Computed values

Calculations on InGa6AlN8 (#111) (+2.4% biaxial strain in the (001) plane) with GFN1-xTB (tight binding) yield an E_strain of 6.374 meV/atom and a mean in-plane normal stress in the tension-positive convention of 3.144 GPa.
Calculations on GaSc3AlN5 (Cm) with PET-OMAD-S (machine-learned potential) yield a lowest zone-center optical phonon frequency (negative if imaginary) of 130.1 cm^-1.
Calculations on alpha-MgCl2 (R-3m) (at 1 GPa) with PBE+D3(BJ) yield a static dielectric constant ε_0 of 5.4.
With PW91, we obtain for antiperovskite ZnCo3C (remark: doubtful: it includes the strain energy of another functional's geometry) a heat of formation of -0.05 eV atom⁻¹.
With PET-MAD-S 1.6 (machine-learned potential), we obtain for ZrPtGe (#216) (at 2 GPa) a volume of 19.3 Å^3/atom. In the lab, ZrPtGe (Pnma) at ambient pressure shows a volume of 16.91 Å³/atom (295 K, diffraction).
Calculations on Co3Al (#164) with rev-vdW-DF2 yield a magnetic moment of 0.00 μB/atom.
With PW91, we obtain for Fe2Co7Ni (#156) a DOS within ~0.2 eV of E_F of 1.012 states/eV per atom, a spin polarization ratio near the Fermi energy of -58.57 % and a largest on-site spin moment of 2.406 μB.
With PET-MAD-S 1.6 (machine-learned potential), we obtain for Ge5Si9 (R3m) (-1.5% uniaxial strain along [0001]) a volume of 20.8 Å^3/atom.